DFT results

At the HSE06@PBE level, monoclinic SrBiO3 in P2_1/c (+4.5% (001) biaxial strain) shows a theoretical smallest direct gap of 1.609 eV. According to HSEsol, a two-dimensional (2D) nanosheet of CrPCl has a net spin moment of 0.67 μB per atom. At the PET-OMat-S (machine-learned potential) level, orthorhombic Mg2SSe in Ima2 shows an E − E(P-4m2 ordering) of 1.253 meV per atom. In experiments on unstrained Pt2Si (I4/mmm), the volume is 15.49 Å³/atom (diffraction). At the MACE-MPA-0 (machine-learned potential) level, hexagonal Pt2Si ([1-100] axis strained uniaxially by +3%) shows an average volume per atom of 14.9 Å^3/atom. According to AM05, hexagonal W2Mn3Si in P6_3/mmc (uniaxial strain ∥ [0001]: -3.6%, transverse dimensions constant) has a near-Fermi-level density of states (DOS, window half-width ≈ 0.4 eV) of 1.121 states/eV per atom, a near-EF spin polarization of 22.24 % and a max. atomic spin moment ms of 1.050 Bohr magnetons. Experiment gives unstrained CoFe (Pm-3m) a volume of 11.66 Å³/atom (diffraction). According to PET-OMat-S (machine-learned potential), CoFe in R-3m (-0.75% uniaxial strain along [0001]) has an average volume per atom of 11.3 Å^3/atom. According to GGA-PBE, ScPb2SbO6 in Imm2 has a formation enthalpy of -1.84 eV atom⁻¹. In the lab, CaS (Fm-3m) shows a smallest direct gap of 5.34 eV (NaCl type, single crystal, 2 K, direct gap at X point). According to GLLB-SC, oldhamite (CaS) has a theoretical smallest direct gap of 5.349 eV. At the LAK level, orthorhombic Au4In7Sb in Amm2 shows an average volume per atom of 26.0 Å^3/atom. According to DFT-LDA, cubic SrSnO3 has a formation enthalpy of -2.57 eV atom⁻¹. According to r²SCAN, monoclinic ScBiNi2O6 in C2 has a max. atomic spin moment ms of 1.640 Bohr magnetons. According to GGA-PBE, rock-salt HfN in Fm-3m (remark: without LO-TO splitting) has a top zone-centre optical mode of 470 cm^-1. According to PW91, trigonal InGa3As2Sb2 in P3m1 (+2.4% equibiaxial strain in (0001), other strain components zero) has an E_strain of 11.02 meV per atom and a mean biaxial stress (tension positive) of 2.460 GPa. At the GGA-PBE level, monoclinic CoCuGeSi in Pm ([010] axis strained uniaxially by +1.6%) shows a near-Fermi-level density of states (DOS, window half-width ≈ 0.2 eV) of 0.350 states/eV per atom, an E_strain of 0.825 meV per atom and a uniaxial stress (tension positive) of 0.969 GPa. At the MACE-MPA-0 (machine-learned potential) level, rhombohedral PbHgTe2 in R-3m (remark: without LO-TO splitting) shows a top zone-centre optical mode of 94 cm^-1. At the GGA-PBE level, a sheet of InAl2GaSe6 (+2.4% biaxial strain in its plane) shows a reciprocal of the direction-averaged inverse hole effective mass of 0.573 mₑ, an E_strain of 8.843 meV per atom and a mean in-plane 2D stress (positive = tensile) of 2.079 N/m. At the SCAN level, monoclinic InGa2AlAs4 in Pm (uniaxial strain ∥ [010]: +2.4%, transverse dimensions constant) shows a theoretical smallest direct gap of 0.609 eV. As measured, BN (hexagonal (layered), P63/mmc) has a smallest direct gap of 6.42 eV (film, 300 K, photocurrent excitation spectroscopy). At the GW (G0W0 from LDA) level, hexagonal BN (P63/mmc starting geometry) shows a theoretical smallest direct gap of 4.990 eV. According to GGA-PBEsol, monoclinic Ni3In2Bi2 in C2/m (+1.2% (010) biaxial strain) has a unit cell dimension a of 12.71 Å, a unit-cell parameter b of 4.085 Å, a lattice parameter c of 5.443 Å, a density of 10.18 g/cc, an average nearest-neighbor distance of 2.611 Å and a d_min(Ni–first shell) of 2.585 Å. At the r²SCAN level, K5Mn3O6 in I-42d shows a max. atomic spin moment ms of 4.280 Bohr magnetons. According to GGA-PBE, orthorhombic Fe5Pt3 in Cmmm (lattice fixed to that of Fe5Co3) has a near-Fermi-level density of states (DOS, window half-width ≈ 0.2 eV) of 0.851 states/eV per atom, a near-EF spin polarization of -20.78 % and a max. atomic spin moment ms of 2.568 Bohr magnetons. According to PBE+D3(BJ), monoclinic As4O3S3 in C2 has a me* of 0.54 mₑ. According to GGA-PBE, SnSi4 in Cm (+0.5% biaxial strain in the (010) plane) has a unit cell dimension a of 13.42 Å, a unit-cell parameter b of 4.016 Å, a lattice parameter c of 9.903 Å, a density of 3.300 g/cc, an average nearest-neighbor distance of 2.417 Å and a d_min(Sn–first shell) of 2.567 Å. At the DFT-LDA level, monoclinic Hf3Zr3SiC2N3 in Cm (+1.6% equibiaxial strain in (001), other strain components zero) shows a near-Fermi-level density of states (DOS, window half-width ≈ 0.4 eV) of 0.287 states/eV per atom.